* Zr3Ti4N7 (R-3m), vanadium at the zirconium position (site 2 of 2), 11.1% V substitution: DFT (PBEsol) DOS near EF (about ±0.4 eV) 0.390 states/eV per atom, spin polarization P close to the Fermi level 1.70 %, total spin magnetic moment of the cell 1.185 μ_B, maximum site-projected spin moment 0.938 μ_B
* Ca3WN3 (P63/m), P substituting for N, 1 in 12: r2SCAN meta-GGA DOS near EF (about ±0.4 eV) 0.378 states/eV per atom
* Hf3Ti2C5 (C2/m), niobium at the titanium position (NbTi), substituted fraction x = 1/6: OFR2 DOS near EF (about ±0.4 eV) 0.162 states/eV per atom
* MgY2CoC (P4/mmm): r2SCAN+SOC DOS near EF (about ±0.4 eV) 0.553 states/eV per atom
* rhombohedral Mn5Al8, palladium at the manganese position (PdMn) (next to 6 Al and 6 Mn), substituted fraction x = 1/10: r2SCAN+rVV10 DOS near EF (about ±0.4 eV) 0.481 states/eV per atom, spin polarization P close to the Fermi level -28.37 %, total spin magnetic moment of the cell 26.29 μ_B, maximum site-projected spin moment 3.572 μ_B
* ZrPtGa (P63/mmc), neutral Zr-on-Pt antisite, 36-atom cell: v2-sregTM DOS near EF (about ±0.4 eV) 0.588 states/eV per atom
* LaNiO3 (R-3c), germanium at the nickel position (GeNi), substituted fraction x = 1/8: r2SCAN+rVV10 DOS near EF (about ±0.4 eV) 0.241 states/eV per atom
* half-Heusler YbPdBi: MS-PBEl DOS near EF (about ±0.4 eV) 0.683 states/eV per atom
* Mn4Ir7Ge6 (Im-3m), Mg substituting for Mn, 1 in 8: DFT (PBEsol) (remark: not the ground state) DOS near EF (about ±0.4 eV) 0.583 states/eV per atom, spin polarization P close to the Fermi level 17.33 %, total spin magnetic moment of the cell 29.32 μ_B, maximum site-projected spin moment 3.835 μ_B
* Nb2CN (P63/mmc), P substituting for C, 1 in 8: r2SCAN+SOC DOS near EF (about ±0.4 eV) 0.400 states/eV per atom
* Pd3Cu3Ga2 (Pmmm), neutral vacant copper site (VCu) (next to 4 Cu, 4 Ga and 4 Pd), 32-atom supercell: DFT (PBEsol) DOS near EF (about ±0.4 eV) 0.279 states/eV per atom
* IrNiGe2 (Pmc21): DFT (PBEsol) DOS near EF (about ±0.4 eV) 0.330 states/eV per atom
* In4GaAlSb6 (C2), tin at the indium position (SnIn) (site 1 of 4), 8.33% Sn substitution: HSE06 hybrid DFT DOS near EF (about ±0.4 eV) 0.354 states/eV per atom
* FeAl3Si2 (I4cm), manganese at the iron position (MnFe), substituted fraction x = 1/4: r2SCAN meta-GGA DOS near EF (about ±0.4 eV) 0.243 states/eV per atom
* TaNbVN3 (P3m1): HSE12s DOS near EF (about ±0.4 eV) 0.055 states/eV per atom
* Mg6CuGaO8 (P4/mmm): DFT (PBEsol) DOS near EF (about ±0.4 eV) 0.050 states/eV per atom
* ZrRhSn (P-62c), Ag substituting for Rh (9-fold site), 1 in 12: vdW-DF2 DOS near EF (about ±0.4 eV) 0.477 states/eV per atom
* CaCuO2 (P4/mmm), neutral O interstitial, 32-atom cell: r2SCAN meta-GGA DOS near EF (about ±0.4 eV) 0.195 states/eV per atom
* D03 Fe3Ga (Fm-3m): DFT (PBEsol) DOS near EF (about ±0.4 eV) 0.992 states/eV per atom, spin polarization P close to the Fermi level -24.35 %, maximum site-projected spin moment 2.409 μ_B [experiment: ordered moment = 2.5 μB (for Fe)]
* TaNb14Sb (P4/mmm): HSEsol DOS near EF (about ±0.4 eV) 0.900 states/eV per atom
* MgLa14Bi (P4/mmm): DFT-LDA DOS near EF (about ±0.4 eV) 1.312 states/eV per atom
* PtPdNi2Si2 (P4mm), aluminum at the nickel position (AlNi), substituted fraction x = 1/8: HSE06 hybrid DFT DOS near EF (about ±0.4 eV) 0.260 states/eV per atom
* Mg3ZrPt2 (Pmc2_1), neutral vacant magnesium site (VMg) (next to 6 Mg, 4 Pt and 2 Zr), 24-atom supercell: r2SCAN meta-GGA DOS near EF (about ±0.4 eV) 0.504 states/eV per atom
* Eu2MgSi2O7 (P-42_1m): DFT (PBEsol) DOS near EF (about ±0.4 eV) 1.415 states/eV per atom, spin polarization P close to the Fermi level 99.26 %, maximum site-projected spin moment 6.776 μ_B